DFT results

Na3Bi2 (C2/c), -1.2% uniaxial strain along [100]
functional: GGA-PBEsol
lattice parameter a: 8.389 Å
lattice constant b: 8.872 Å
c lattice constant: 8.204 Å
density: 5.444 g/cm^3
mean nearest-neighbour (NN) spacing: 3.177 Å
d_min(Na–first shell): 3.242 Å

MgGeN2 (P3m1), +3% uniaxial strain along [0001]
functional: HSE06@PBE
calculated min. direct gap: 1.458 eV
experiment: MgGeN2 (Pna21): band gap 4.28 eV (film, optical transmittance)

B2 TiCu
functional: MS2
net spin moment: 0.47 Bohr magnetons per atom

YZnGaO4 (R3m), +1.6% biaxial strain in the (10-10) plane, other dimensions held
functional: GGA-PBE
elastic strain energy: 6.795 meV/atom
mean in-plane stress σ∥ (positive = tensile): 5.040 GPa

ordered Hf0.125Ti0.875Si (Pm)
functional: PET-OMat-S (machine-learned potential)
formation energy from the elements: -0.77 eV/atom

WTa3Se4Te4 (P3m1), +1.5% uniaxial strain along [0001]
functional: LDA
calculated energy gap: 0.00 eV

Li3Ag3Sn2 (Pmm2), -3% biaxial strain in the (001) plane
functional: SevenNet-0 (machine-learned potential)
elastic strain energy: 6.123 meV/atom
mean in-plane stress σ∥ (positive = tensile): -1.827 GPa

MgAl2S2Se2 (R-3m)
functional: PBE+D3(BJ)
atomic volume: 22.1 Å3/atom

Sn2CGe (Pmm2)
functional: PET-OMAD-S (machine-learned potential)
remark: doubtful: it relaxed to a cell whose proportions differ from the given one's by over 8%
formation energy from the elements: 0.58 eV/atom

C15 ZrMo2 (Fd-3m)
functional: EAM (force field)
minimum optical phonon frequency ω_min at the Γ point (imaginary modes negative): 124.5 cm⁻¹

KAgTe (P4/nmm)
functional: PET-MAD-S 1.6+D3(BJ) (machine-learned potential)
minimum optical phonon frequency ω_min at the Γ point (imaginary modes negative): 34.01 cm⁻¹

WS2, freestanding sheet, +2% uniaxial strain in its plane, at right angles to a shortest lattice vector
functional: GFN1-xTB (tight binding)
minimum optical phonon frequency ω_min at the Γ point (imaginary modes negative): 302.0 cm⁻¹

ordered Mg0.5Zn0.5Se (P3m1)
functional: MACE-MPA-0 (machine-learned potential)
atomic volume: 25.5 Å3/atom

ordered CdS0.5Se0.5 (P3m1)
functional: MACE-MPA-0 (machine-learned potential)
energy relative to the ordered Cm structure: 3.573 meV/atom

MnCu5 (P2/m), +1.5% uniaxial strain along [001]
functional: GGA-PBE
maximum distance from Cu to its first-shell neighbors: 2.639 Å
mean ε_trans: -0.370 %

orthorhombic Co2P, -2.25% uniaxial strain along [001], other dimensions held
functional: GGA-PBEsol
remark: doubtful
N(E) within ~0.4 eV of EF: 0.913 states/eV per atom

ordered In0.4Ga0.6Sb (R3m)
functional: SevenNet-l3i5 (machine-learned potential)
elastic modulus C44: 13.02 GPa

Na3MnCPO7 (P21/m), -2% uniaxial strain along [001]
functional: MACE-MPA-0 (machine-learned potential)
atomic volume: 12.5 Å3/atom
experiment: unstrained Na3MnCPO7 (P21/m): volume 12.04 Å³/atom (diffraction)

ordered Mg0.375Zn0.625O (P3m1)
functional: GGA-PBE
calculated min. direct gap: 1.221 eV

Sc3AlN4 (Pmmm)
functional: GGA-PBEsol
lattice parameter a: 3.088 Å
lattice constant b: 4.417 Å
c lattice constant: 6.165 Å
density: 4.302 g/cm^3
mean nearest-neighbour (NN) spacing: 2.155 Å

zinc-blende GeC, -1% biaxial strain in the (001) plane
functional: revPBE+D3(BJ)
calculated energy gap: 1.71 eV

B5AlP4As2 (Cm)
functional: MACE-MPA-0 (machine-learned potential)
atomic volume: 13.5 Å3/atom

MnBi2Se2Te2 (R3m)
functional: MACE-MPA-0+D3(BJ) (machine-learned potential)
atomic volume: 28.2 Å3/atom

Bi2O2Se (I4/mmm), -0.8% biaxial strain in the (001) plane
functional: MACE-MPA-0 (machine-learned potential)
minimum optical phonon frequency ω_min at the Γ point (imaginary modes negative): 42.67 cm⁻¹